## MgCd4Se5 (magnesium cadmium selenide) (I-4, #82)
HSE06 results
calculated least direct gap: 1.94 eV

## Ca4SnTe5 (calcium tin telluride) (I4/m, #87), gap: HSE06, wavelength: 589, thickness: 500
r2SCAN with independent particles and HSE06's gap, at long wavelengths results
long-wave refractive index by independent particles: 2.92
long-wave birefringence by independent particles: 0.473

## Ca3AsN (Pnma, #62)
r²SCAN results
calculated least direct gap: 1.26 eV

## GaF3 (gallium fluoride) (R-3c, #167), temperature: 300
Boltzmann equation in PBEsol results
mean lattice thermal conductivity at 300 K by the Boltzmann equation in PBEsol: 9.19 W/(m K)

## ZrOs2 intermetallic (I4/mmm, #139)
GGA-PBE results
calculated band gap: 0.00 eV
experimental value: ZrOs2 (C14, P63/mmc): band gap 0 eV (a metal, no gap)

## GeO2 (I-4m2, #119), gap: G0W0
the Bethe-Salpeter equation (on r2SCAN's bands, from G0W0's gap) results
calculated photon energy of the first bright exciton (counted from G0W0's gap): 6.26 eV

## LiF (R3m)
r²SCAN results
density: 2.19 g/cm³
energy above competing phases: 33 meV/atom
cohesive energy: 4.37 eV/atom
experimental value: LiF (Fm-3m): cohesive energy 852 kJ/mol (atomization energy of the solid, per formula unit); LiF (rock-salt, Fm-3m): density 2.6 g/cm³

## hexagonal ReB2 (P63/mmc, #194)
PBEsol, quasi-harmonic to first order results
mean linear thermal expansion at 300 K by PBEsol: 3.8 10⁻⁶/K
mean linear thermal expansion from 300 to 1000 K by PBEsol: 5.3 10⁻⁶/K
mean Grüneisen parameter at 300 K by PBEsol: 1.36
experimental value: linear thermal expansion coefficient 4.5 10⁻⁶/K (in the basal plane, 300 K, high-temperature X-ray powder diffraction)

## ScRh2Sn (Fm-3m)
r²SCAN results
density: 9.30 g/cm³
energy above competing phases: 19 meV/atom
states at Fermi level: 0.47 per eV per atom

## perovskite-type AgTiO2F
optB86b-vdW results
formation energy: -2.27 eV/atom

## Li2NiAl3 intermetallic (P-3m1, #164)
GGA-PBEsol results
phonon-limited resistivity at 300 K along the best direction: 7.76 μΩ cm
ratio of the highest to the lowest resistivity by direction: 1.17
resistivity at 300 K of a square wire 8 nm wide: 26.0 μΩ cm
product of density and phonon-limited resistivity at 300 K: 26.7 μΩ cm g/cm³

## ZrPI (Pmmn, #59)
r2SCAN+D4 results
density: 4.57 g/cm³
energy above competing phases: 116 meV/atom

## Sr2SnB6S12 (Cc, #9)
r²SCAN results
calculated band gap: 2.18 eV

## delafossite CuScO2 (R-3m, #166), temperature: 300
Boltzmann equation in r2SCAN results
mean lattice thermal conductivity in r2SCAN at 300 K: 22.9 W/(m K)

## SrZrN2 (strontium zirconium nitride) (P4/nmm, #129)
r²SCAN results
electron effective mass: 0.37 m_e

## Cs3BiBr6 (C2/c)
r²SCAN results
electronic permittivity: 3.28